Computed values

MgBeSiB5 (space group P21/c)
functional: r2SCAN
formation energy: -0.07 eV per atom

CsCl-type GaRu
functional: r²SCAN+rVV10
formation energy: -0.34 eV per atom
measured: formation enthalpy = -70.8 kJ/mol, or -0.367 eV per atom (give or take 0.024, by direct synthesis calorimetry)

Sn3MgO7 (space group Cc)
functional: HSEsol
formation energy: -1.93 eV per atom

SnRu2Sc (space group Fm-3m)
functional: r2SCAN
formation energy: -0.54 eV per atom

AuAg32Li8F39 (space group P4)
functional: r2SCAN
formation energy: -1.49 eV per atom

BaYAc2SbTe3 (space group P4/mmm)
functional: r²SCAN+rVV10
formation energy: -1.71 eV per atom

MoTiSb (space group I4/mmm)
functional: r2SCAN
formation energy: -0.36 eV per atom

Zr6Co5Bi6 (space group P-4m2)
functional: r2SCAN
formation energy: -0.39 eV per atom

GeSi4As (space group R-3m)
functional: r²SCAN+D4
formation energy: -0.01 eV per atom

HgSr2Te2 (space group P4/nmm)
functional: r²SCAN+rVV10
formation energy: -1.55 eV per atom

Co2CrGe (space group Fm-3m)
functional: r2SCAN
formation energy: -0.10 eV per atom

CsRbSc6Hf4N12 (space group P2/m)
functional: PBEsol
formation energy: -1.73 eV per atom

AgAl4 (space group R-3m)
functional: r2SCAN
formation energy: -0.01 eV per atom

Li3GaN2 (space group Ia-3)
functional: r2SCAN
formation energy: -0.66 eV per atom

TaRbN2 (space group P4/nmm)
functional: r²SCAN+rVV10
formation energy: -1.02 eV per atom

AgBa2LiTe2F2 (space group P-4m2)
functional: HSE06
formation energy: -2.33 eV per atom